Calculated properties

Co₃IrSi₈ (C2/m, monoclinic) by DFT-PBEsol => ΔEf -0.56 eV/atom
KLiTa₂O₆ (R3, rhombohedral) by MACE-MPA-0 (machine-learned potential) => elastic stiffness coefficient c11 151.5 GPa, elastic stiffness coefficient c12 9.11 GPa, elastic stiffness coefficient c13 33.10 GPa, elastic stiffness coefficient c33 199.5 GPa, elastic stiffness coefficient c44 -41.07 GPa
ScGe2SbTe5 (P3m1) by DFT (LDA) => ΔEf -0.41 eV/atom
Hf₂Zr₂Cr₃Fe₅ (P6₃/mmc, hexagonal) by DFT-PBE => maximum site-projected spin moment 1.870 μB
InSbSTe₂, ultrathin sheet by revPBE+D3(BJ) => lowest optical-branch frequency at the BZ center (negative for an imaginary mode) 29.97 cm⁻¹
Sr₃CuFe₂O₆ (P4/mmm, tetragonal) by PET-OMat-S (machine-learned potential) => isotropic shear modulus μ (Hill approximation) 59.49 GPa, E_Hill 148.2 GPa, elastic stiffness coefficient c11 200.2 GPa, elastic stiffness coefficient c12 90.77 GPa, elastic stiffness coefficient c13 42.15 GPa, elastic stiffness coefficient c33 146.8 GPa
In₂O₃ (P-3m1, trigonal) by GW (G₀W₀@PBE) => calculated min. direct gap 1.058 eV; vs measured: In2O3 (bixbyite, Ia-3): band gap 2.9 eV
YVCoAu (Amm2), at 10 GPa by DFT-PBEsol => volume per atom 16.7 Å3/atom
TaBi₂VO₁₀ (Amm2, orthorhombic) by DFT-PBE (remark: doubtful: it includes the strain energy of another functional's geometry) => ΔEf -1.46 eV/atom
ordered Ga₀.₅In₀.₅N (P3m1, trigonal) by DFT-HSE06 => calculated band gap 1.56 eV; vs measured: Ga0.5In0.5N (alloy, wurtzite, P63mc): band gap 1.75 eV (film, 295 K, optical absorption)
willemite-II Si3N4 (I-43d), -1.5% biaxial strain in the (111) plane by MACE-MPA-0 (machine-learned potential) => volume per atom 9.5 Å3/atom; vs measured: unstrained Si3N4 (P63/m): volume 10.39 Å³/atom (200 K, diffraction)
Fe₃PtNi₈ (C2/m, monoclinic) by DFT-PBE => net magnetic moment μ 1.18 μB per atom
InTiCN (P4/mmm, tetragonal) by SevenNet-0 (machine-learned potential) (remark: doubtful: it relaxed to a cell whose proportions differ from the given one's by over 8%) => elastic stiffness coefficient c44 82.98 GPa, Hill-averaged Poisson ratio 0.309, isotropic aggregate VP 7.078 km/s, transverse elastic wave velocity in the polycrystal 3.723 km/s, elastic-constant Debye temperature TD 545.1 K
PbSc2Te4 (R-3m) by rVV10 => lowest optical-branch frequency at the BZ center (negative for an imaginary mode) 38.88 cm⁻¹
Ca2TiMnO6 (P4/mmm) by DFT-r2SCAN (remark: not the ground state; doubtful: it includes the strain energy of another functional's geometry) => ΔEf -2.98 eV/atom
CoNi4Si10 (Immm), +2% uniaxial strain along [001] by PW91 => calculated band gap 0.00 eV
NaCl-type RbBr, at 3 GPa by PBE+SOC => calculated band gap 4.46 eV; vs measured: RbBr (NaCl structure, Fm-3m) at ambient pressure: band gap 7.2 eV
ordered Al₀.₇₅In₀.₂₅ (Pm-3m, cubic) by DFT-PBE => density of states within about 0.2 eV of the Fermi energy 0.465 states/eV per atom, avg. Fermi velocity vF 12.16 10⁵ m/s
TlAuSnF6 (P3m1) by DFT-PBEsol => volume per atom 15.5 Å3/atom
CaSnZr₂O₆ (P4/mmm, tetragonal) by PW91 (remark: doubtful: it includes the strain energy of another functional's geometry) => ΔEf -2.87 eV/atom
NaTiSi₂O₆ (C2/c, monoclinic), uniaxially strained by -1.5% along [100] by DFT-PBE => maximum site-projected spin moment 0.838 μB, E_strain 1.396 meV/atom, uniaxial stress (tension positive) -2.472 GPa
perovskite RbMnF3 (Pm-3m), +0.8% biaxial strain in the (001) plane by CHGNet 0.3.0+D3(BJ) (machine-learned potential) => E_strain 0.852 meV/atom, ⟨σ∥⟩ (tension positive) 0.935 GPa
LaNiHgSi (Cmmm, orthorhombic) by PW91 (remark: doubtful: it includes the strain energy of another functional's geometry) => ΔEf -0.51 eV/atom
DyY (P-6m2, hexagonal) by MACE-MPA-0 (machine-learned potential) => volume per atom 32.1 Å3/atom